Calculated properties

1. molybdenum phosphide (MoP) (space group Cmcm): DFT (LDA) average DOS within approximately ±0.2 eV of the Fermi level 0.609 states/eV per atom, average Fermi velocity 4.963 10⁵ m/s
2. lutetium scandium nitride (LuSc<sub>5</sub>N<sub>6</sub>) (space group P-3m1): DFT-HSE06 theoretical VBM–CBM gap 0.86 eV
3. BaSi (space group Imma): PET-OMat-S (machine-learned potential) atomic volume 29.9 Å3/atom; vs experiment: BaSi (Cmcm): volume = 30.97 Å³/atom (diffraction)
4. lanthanum yttrium tin selenide (LaYSnSe) (space group R3m): OFR2 atomic volume 28.7 Å3/atom